DFT results

YCuIn5 [P4/mmm] by HSEsol => density of states within about 0.2 eV of the Fermi energy 0.307 states/eV per atom
SeTe2 [P1], -0.5% biaxial strain in the (001) plane by r2SCAN+D3(BJ) => total energy per atom referenced to zero strain 0.348 meV per atom, mean biaxial stress (tension positive) -0.366 GPa
CsNaHgSe2 [I-4m2] by TASK => harmonic mean of the directional hole effective masses 0.657 m_e
HfIrCu [Cmcm] by PBEsol => bulk modulus B_0 201 GPa
monoclinic BaBiO3 [C2/m] by PBEsol => volume per atom 16.4 Å^3/atom; vs observed: volume 16.51 Å³/atom (diffraction)
Ba3MgO [Pm-3m], +2% biaxial strain in the (001) plane by r2SCAN => D_calc 4.231 g/cm^3, mean distance to the closest neighbouring atom 3.021 angstrom, d_min(Ba–first shell) 2.726 angstrom, d_max from Ba to its first coordination shell 2.853 angstrom, (001) out-of-plane strain -2.522 %
SrCaI4 [Cmmm] by optB88-vdW => volume per atom 45.3 Å^3/atom
BaMg2Cu2 [I4/mmm] by HSE12s => lowest ω_opt(Γ) (< 0 if imaginary) 87.43 1/cm
In2Sn [C2/m] by HSE06 (remark: doubtful: it relaxed to a cell whose proportions differ from the given one's by over 8%) => density of states within about 0.2 eV of the Fermi energy 0.403 states/eV per atom
HgP2 [Pna21] by DSH => theoretical direct band gap 2.012 eV
Lu3AuO6 [P-1], on the lattice of Lu3CuO6 by r2SCAN (remark: without LO-TO splitting) => highest phonon wavenumber at q = 0 (without LO–TO splitting) 706 1/cm
RhCu2In [P4/mmm], +2.4% uniaxial strain along [001] by r2SCAN => ⟨ε_⊥⟩ -0.713 %
high-pressure clinoenstatite (MgSiO3), -2.25% biaxial strain in the (001) plane by HSE06 => lattice parameter a 9.214 angstrom, b-axis length 8.654 angstrom, lattice parameter c 5.025 angstrom, D_calc 3.398 g/cm^3, mean distance to the closest neighbouring atom 1.691 angstrom, d_min(O–first shell) 1.580 angstrom; vs observed: unstrained MgSiO3 (enstatite, Pbca): density 3.25 g/cm³ (natural gem material, typical value)
HfTiLi2 [P4mm], on the lattice of HfTiAg2 by r2SCAN => product of resistivity and electron mean free path in the ab plane 11.55 10⁻¹⁶ Ω m², ρλ figure of merit for c-axis transport 19.36 10⁻¹⁶ Ω m²
SrRhO6I [P312] by LDA => average ε_∞ 5.157, long-wavelength index of refraction (isotropic average) 2.271, signed birefringence (n_ε − n_ω) -0.644
Nb2Se3 [P21/m] by PET-OMAD-S (machine-learned potential) => G_VRH 39.39 GPa, Hill-averaged Young's modulus 102.0 GPa, ν (Hill average) 0.295, polycrystalline longitudinal sound velocity 4.353 km s⁻¹, polycrystalline shear wave velocity 2.348 km s⁻¹, Debye temperature from elastic constants 289.2 K; vs observed: Debye temperature 223 K (monoclinic, Mo2S3 type, single crystal, calorimetric, relaxation calorimetry)
Ca2AsF [Pmmn], on the lattice of Ca2PF by optB86b-vdW => theoretical direct band gap 0.938 eV
Ag2CdSiSe4 [I-42m] by HSE06 => theoretical VBM–CBM gap 1.35 eV
Ti3V3Mo2WCo3 [Imm2] by r2SCAN+rVV10 => heat of formation -0.14 eV atom⁻¹
Rb2Na4Ag2SO3 [Pm] by r2SCAN (remark: doubtful) => harmonic mean of the directional hole effective masses 2.022 m_e
Cd3ZnS3Te [P3m1] by PBEsol => G_VRH 16.18 GPa, Hill-averaged Young's modulus 44.25 GPa, C11 75.56 GPa, C12 44.70 GPa, C13 40.45 GPa, C33 101.9 GPa
PbSi4C5 [I-4] by r2SCAN => volume per atom 11.6 Å^3/atom
YTi2InC [P4/mmm] by SCAN => density of states within about 0.2 eV of the Fermi energy 0.838 states/eV per atom
W6PtGa [Pm-3] by r2SCAN+SOC (remark: doubtful) => density of states within about 0.2 eV of the Fermi energy 0.442 states/eV per atom